DFT results

[SevenNet-0 (machine-learned potential)] CdTiH3F3 in Pmmm: volume = 17.9 Å³ per atom
[rigid-ion Morse (force field)] SiGeO4 in I41md, -2% uniaxial strain along [001]: volume = 8.8 Å³ per atom
[SevenNet-l3i5 (machine-learned potential)] MgZnAl4O8 in F-43m, +1.5% biaxial strain in the (001) plane: volume = 9.9 Å³ per atom
[SevenNet-0 (machine-learned potential)] MgAu4Sn in F-43m: volume = 20.6 Å³ per atom
[DFT-PBEsol] Mg2SSe in P-4m2: volume = 24.3 Å³ per atom
[DFT-PBE] RuCoIrSi6 in Imm2: volume = 14.3 Å³ per atom
[DFT-PBE] hcp Ag in P63/mmc: volume = 17.9 Å³ per atom [observed: volume = 17.81 Å³/atom (diffraction)]
[DFT-PBEsol] HfP2S6 in Fdd2: volume = 27.1 Å³ per atom
[MACE-MPA-0+D3(BJ) (machine-learned potential)] MgZn5O6 in R3, -1.5% biaxial strain in the (10-10) plane: volume = 11.9 Å³ per atom
[GFN1-xTB (tight binding)] 4H-Si, +3% biaxial strain in the (11-20) plane: volume = 23.0 Å³ per atom [observed: unstrained Si (Fd-3m): volume = 20.02 Å³/atom (diffraction)]
[MACE-MPA-0 (machine-learned potential)] Ge2SiN4 in Cc: volume = 11.1 Å³ per atom
[DFT-PBE] half-Heusler YPdBi in F-43m: volume = 25.3 Å³ per atom
[DFT-PBEsol] VNbO4 in Cmmm: volume = 10.8 Å³ per atom
[rev-vdW-DF2] AlB2N3 in Cmcm: volume = 10.7 Å³ per atom
[DFT (r2SCAN)] Hf2Ge2TeO in P4mm: volume = 18.2 Å³ per atom
[SevenNet-l3i5 (machine-learned potential)] Cs2Zn3N2S in P6/mmm: volume = 27.6 Å³ per atom
[PET-OMat-S (machine-learned potential)] TiNb6N7 in R-3m: volume = 10.8 Å³ per atom
[MACE-MPA-0 (machine-learned potential)] Ni3Ag3Sn2 in P4mm, at 2 GPa: volume = 15.8 Å³ per atom
[DFT (r2SCAN)] NiAuSn8 in C222: volume = 24.0 Å³ per atom
[CHGNet 0.3.0 (machine-learned potential)] rutile-type TaO2: volume = 12.0 Å³ per atom [observed: TaO2 (I41/a): volume = 11.31 Å³/atom (diffraction)]
[PET-MAD-S 1.6 (machine-learned potential)] Al2InN3 in Immm: volume = 9.8 Å³ per atom
[DFT-PBEsol] MoNb2N3 in P4/mmm: volume = 10.3 Å³ per atom
[DFT-PBEsol] Pt2Pd2GeSi3 in Pm, at 10 GPa: volume = 14.4 Å³ per atom
[SevenNet-0 (machine-learned potential)] HfCo6Ge3Si3 in P-6m2, at 6 GPa: volume = 12.4 Å³ per atom
[rev-vdW-DF2] B2NP in P-3m1: volume = 7.8 Å³ per atom
[DFT (LDA)] In2BiSe4 in P4/nnc: volume = 28.5 Å³ per atom
[DFT (r2SCAN)] LiCl in P63mc: volume = 20.6 Å³ per atom [observed: LiCl (Fm-3m): volume = 17.00 Å³/atom (diffraction)]
[PET-OMat-S (machine-learned potential)] LaInN2 in P4/mmm, at 6 GPa: volume = 15.6 Å³ per atom
[MACE-MPA-0 (machine-learned potential)] ZrPbGeSiO8 in P2: volume = 11.1 Å³ per atom
[DFT-PBEsol] K2MnF4 in I4/mmm: volume = 16.2 Å³ per atom
[DFT-PBEsol] TiNiSi4 in F222: volume = 13.0 Å³ per atom
[DFT-PBE] wurtzite SiGe: volume = 22.0 Å³ per atom